Computed values

DFT-HSE06 predicts that Al2ScF9 (P-3m1) has an electronic contribution to the dielectric constant of 1.91, an optical index n of 1.38, a n_max − n_min of 0.005, a sub-bandgap reflectance of 0.026 and an electronic polarizability of 8.69 Å³ per formula unit.
DFT-HSE06 predicts that MnSiS4 (C2/m) has an electronic contribution to the dielectric constant of 9.49, an optical index n of 3.08, a n_max − n_min of 1.228, a sub-bandgap reflectance of 0.260 and an electronic polarizability of 19.4 Å³ per formula unit.
r2SCAN and r2SCAN+rVV10 gives ErCl3 (C2/m) an electronic contribution to the dielectric constant of 2.85, an ionic dielectric constant of 2.53, an optical index n of 1.69, a n_max − n_min of 0.082, a sub-bandgap reflectance of 0.066 and an electronic polarizability of 10.6 Å³ per formula unit.
r2SCAN and r2SCAN+rVV10 gives Cd4TeSeS2 (I-42m) an electronic contribution to the dielectric constant of 6.34, an ionic dielectric constant of 3.47, an optical index n of 2.52, a n_max − n_min of 0.006, a sub-bandgap reflectance of 0.186 and an electronic polarizability of 34.3 Å³ per formula unit.
DFT-r2SCAN predicts that SrAlNbO5 (C2/c) has an electronic contribution to the dielectric constant of 3.93, an ionic dielectric constant of 63.4, an optical index n of 1.98, a n_max − n_min of 0.120, a sub-bandgap reflectance of 0.108 and an electronic polarizability of 12.5 Å³ per formula unit.
DFT-HSE06 gives CoCaLiF6 (C2/c) an electronic contribution to the dielectric constant of 2.26, an optical index n of 1.50, a n_max − n_min of 0.022, a sub-bandgap reflectance of 0.041 and an electronic polarizability of 7.74 Å³ per formula unit.
r2SCAN and r2SCAN+rVV10 gives BaSb2O4 (C2/m) an electronic contribution to the dielectric constant of 3.73, an ionic dielectric constant of 22.0, an optical index n of 1.93, a n_max − n_min of 0.233, a sub-bandgap reflectance of 0.101 and an electronic polarizability of 16.4 Å³ per formula unit.
DFT-r2SCAN predicts that SiO2 (P21/c) has an electronic contribution to the dielectric constant of 2.21, an ionic dielectric constant of 1.75, an optical index n of 1.49, a n_max − n_min of 0.004, a sub-bandgap reflectance of 0.038 and an electronic polarizability of 2.93 Å³ per formula unit. When SiO2 (amorphous) is measured, the electronic permittivity is 2.098 (extrapolated from visible refractive index, refractive index dispersion). When SiO2 (amorphous, fused quartz) is measured, the refractive index is 1.46 (visible). When SiO2 (quartz, P3121) is measured, the size of the birefringence is 0.009 (amethyst quartz).
DFT-HSE06 gives InMgF5 (C2/c) an electronic contribution to the dielectric constant of 2.05, an optical index n of 1.43, a n_max − n_min of 0.015, a sub-bandgap reflectance of 0.032 and an electronic polarizability of 5.68 Å³ per formula unit.
DFT-r2SCAN predicts that LaF3 (Pmmn) has an electronic contribution to the dielectric constant of 2.98, an ionic dielectric constant of 17.9, an optical index n of 1.72, a n_max − n_min of 0.039, a sub-bandgap reflectance of 0.071 and an electronic polarizability of 4.80 Å³ per formula unit. As measured, LaF3 (P-3c1) has a refractive index of 1.639 (single crystal, at 325 nm, 300 K).
DFT-HSE06 predicts that Cd4Se3S (Pmn21) has an electronic contribution to the dielectric constant of 5.75, an optical index n of 2.40, a n_max − n_min of 0.018, a sub-bandgap reflectance of 0.169 and an electronic polarizability of 32.2 Å³ per formula unit. Experimentally, CdSe0.75S0.25 (alloy, P63mc) has a refractive index of 2.38 (film, transmission).
r2SCAN+U and r2SCAN+U+rVV10 gives W3CsBr3Cl4 (P-31c) an electronic contribution to the dielectric constant of 3.77, an optical index n of 1.94, a n_max − n_min of 0.009, a sub-bandgap reflectance of 0.102, an electronic polarizability of 36.8 Å³ per formula unit and a highest infrared-active longitudinal optical mode frequency of 324 1/cm.
DFT-HSE06 predicts that Sn2Be2AsP3 (C2) has an electronic contribution to the dielectric constant of 9.78, an optical index n of 3.13, a n_max − n_min of 0.094, a sub-bandgap reflectance of 0.266 and an electronic polarizability of 29.1 Å³ per formula unit.
r2SCAN+U and HSE06 predicts that Ni3Mo2O11Se (P-1) has an electronic contribution to the dielectric constant of 4.33, an ionic dielectric constant of 4.94, an optical index n of 2.08, a n_max − n_min of 0.112, a sub-bandgap reflectance of 0.123 and an electronic polarizability of 25.2 Å³ per formula unit.
r2SCAN and HSE06 gives Mg2CuO3 (C2/m) an electronic contribution to the dielectric constant of 3.86, an ionic dielectric constant of 8.86, an optical index n of 1.97, a n_max − n_min of 0.267, a sub-bandgap reflectance of 0.106 and an electronic polarizability of 6.61 Å³ per formula unit.
DFT-HSE06 gives VMnF4 (Cmmm) an electronic contribution to the dielectric constant of 2.34, an optical index n of 1.53, a n_max − n_min of 0.020, a sub-bandgap reflectance of 0.044 and an electronic polarizability of 5.68 Å³ per formula unit.
DFT-HSE06 predicts that WFeMn2O6 (P1) has an electronic contribution to the dielectric constant of 5.09, an optical index n of 2.26, a n_max − n_min of 0.072, a sub-bandgap reflectance of 0.149 and an electronic polarizability of 15.6 Å³ per formula unit.
DFT-r2SCAN predicts that Be3ZnRbF9 (P-6c2) has an electronic contribution to the dielectric constant of 1.88, an ionic dielectric constant of 2.68, an optical index n of 1.37, a n_max − n_min of 0.007, a sub-bandgap reflectance of 0.025 and an electronic polarizability of 10.1 Å³ per formula unit.
DFT-HSE06 predicts that Hf3O3N2 (Cmc21) has an electronic contribution to the dielectric constant of 4.72, an optical index n of 2.17, a n_max − n_min of 0.120, a sub-bandgap reflectance of 0.137 and an electronic polarizability of 14.8 Å³ per formula unit.
DFT-HSE06 gives CuAgBaS2 (Cmme) an electronic contribution to the dielectric constant of 6.21, an optical index n of 2.49, a n_max − n_min of 0.103, a sub-bandgap reflectance of 0.183 and an electronic polarizability of 16.7 Å³ per formula unit.
r2SCAN and r2SCAN+rVV10 predicts that 3R-WSe2 has an electronic contribution to the dielectric constant of 11.7, an ionic dielectric constant of 0.12, an optical index n of 3.42, a n_max − n_min of 1.280, a sub-bandgap reflectance of 0.300 and an electronic polarizability of 11.6 Å³ per formula unit. In the lab, WSe2 (P63/mmc) shows a refractive index of 4.5. In the lab, WSe2 (layered, uniaxial, P63/mmc) shows a size of the birefringence of 1.34 (at 1550 nm, optically negative, spectroscopic ellipsometry).
DFT-r2SCAN predicts that ScH6P3O12 (R3c) has an electronic contribution to the dielectric constant of 2.33, an ionic dielectric constant of 2.82, an optical index n of 1.53, a n_max − n_min of 0.032, a sub-bandgap reflectance of 0.044 and an electronic polarizability of 19.0 Å³ per formula unit.
DFT-r2SCAN predicts that Ba3Ho4O9 (R32) has an electronic contribution to the dielectric constant of 3.93, an optical index n of 1.98, a n_max − n_min of 0.029, a sub-bandgap reflectance of 0.108, an electronic polarizability of 31.6 Å³ per formula unit and a highest infrared-active longitudinal optical mode frequency of 679 1/cm.
DFT-HSE06 gives TiFeO3 (Cc) an electronic contribution to the dielectric constant of 5.59, an optical index n of 2.36, a n_max − n_min of 0.194, a sub-bandgap reflectance of 0.164 and an electronic polarizability of 7.60 Å³ per formula unit. As measured, TiFeO3 (ilmenite, R-3) has a refractive index of 2.7 (at 589 nm, in the basal plane).